Computed values

We ran r2SCAN with spin–orbit coupling on tetragonal Rb$_{2}$TeBr$_{6}$ and found that its electronic band gap at the r2SCAN+SOC level is 2.06 eV. Experimentally, Rb2TeBr6 (Fm-3m) has an optical gap of 2.0 eV (300 K, diffuse reflectance). We ran r2SCAN on CaY$_{2}$Rh$_{3}$ in P4/mmm and found that its CIELAB lightness L* is 74, its colour parameter a* is 3, its yellowness (b*) is 14 and its CIE 1976 a,b chroma is 14. We ran r2SCAN on PtS$_{2}$ in Pnma and found that its bulk modulus B$_{0}$ is 88 GPa. We ran r2SCAN on HfTiAgAu in P4mm and found that its free-carrier plasma frequency is 3.51 eV, its √⟨v_F²⟩ is 3.99 ×10⁵ m/s, its product of resistivity and mean free path is 16.9 ×10⁻¹⁶ Ω m², its min. plasma freq. is 2.89 eV, its maximum plasma frequency is 3.78 eV and its resistivity–mean free path product along the best axis is 14.4 ×10⁻¹⁶ Ω m². When Sc5ZrPt6 in Immm is calculated with r2SCAN, the volume per atom is 18 Å3/atom. When BaSrSiSe$_{4}$ in P2$_{1}$/m is calculated with r2SCAN+rVV10, the formation enthalpy is -1.7 eV per atom. When Sc$_{8}$As$_{4}$PS$_{3}$ in R-3m is calculated with r2SCAN, the unscreened Drude plasma frequency ħω_p is 4.44 eV, the lowest plasmon energy is 18.23 eV, the absorptance averaged over the solar spectrum in the opaque limit is 59 %, the daylight transmission at 10 nm thickness is 45 %, the hyperbolic spectral bandwidth Δ(ħω) is 0.00 eV and the mean imaginary part of the interband dielectric function from 800 to 2500 nm is 2.0. We ran r2SCAN on Ti$_{2}$FeRu in Fm-3m and found that its Fermi-level DOS projected onto Ti 3d orbitals (per eV per Ti atom) is 0.20, its Fermi-level DOS projected onto Fe 3d orbitals (per eV per Fe atom) is 0.15 and its Fermi-level DOS projected onto Ru 4d orbitals (per eV per Ru atom) is 0.088. When CrBr2·2H2O in C2/m is calculated with r2SCAN+U+rVV10, the average electron effective mass is 1.10 m_0. When Nb$_{2}$MoAu in P4/mmm is calculated with r2SCAN, the formation enthalpy is -0.1 eV per atom. We ran HSE06 on DyZnPO in R-3m (remark: 4f levels left out) and found that its computed smallest valence-to-conduction band separation at the same k-point is 2.03 eV. We ran r2SCAN on TaNi$_{2}$Al$_{5}$ in I4/mmm and found that its electronic density of states N(E$_{F}$) with SO coupling is 0.28 per eV per atom and its E$_{coh}$ with spin-orbit coupling is 4.82 eV per atom.